Compound & Symmetry & System & experiment & Theory & Remark & Result \\
\hline
MoNi3Cu2Pd2 & Pmm2 & periodic 1/1 multilayer & - & PET-OMat-S (machine-learned potential) & - & shear modulus (Hill average) 54.51 GPa; Young's modulus (Hill average) 148.2 GPa; highest zone-centre vibration of the computed cell 248.7 cm⁻¹; Poisson's ratio (Hill average) 0.359; longitudinal speed of sound in a polycrystal 5.009 km/s; transverse speed of sound in a polycrystal 2.348 km/s \\
FeRuN4 & P21212 & periodic 2/2 multilayer & - & PBEsol & - & formation energy 0.06 eV per atom \\
Fe3CuSb4Te4 & Pm & - & - & AM05 & not the ground state & net magnetic moment 0.71 μB per atom \\
delafossite copper(I) aluminate & R-3m & - & - & optB86b-vdW & - & calculated band gap 2.00 eV \\
3R-copper scandium oxide & - & - & a = 3.223, c = 17.071 Å (3-layer polytype, powder X-ray diffraction) & r2SCAN & - & density 4.548 g/cm³; mean distance to the nearest neighbour 1.902 Å; lattice constant a 3.224 Å; lattice constant c 17.10 Å; mean distance from Sc to its 6 nearest neighbours 2.123 Å \\
Ba2GaNbO6 & Fm-3m & - & - & r2SCAN+rVV10 & doubtful & mean electron effective mass 1.65 electron masses \\
chalcopyrite copper aluminum sulfide & I-42d & - & volume = 18.38 Å³/atom (diffraction) & HSE06 & - & volume 18.6 Å³ per atom \\
HfZrTiN & Cm & periodic 2/2 multilayer & - & BEEF-vdW & - & volume 16.5 Å³ per atom \\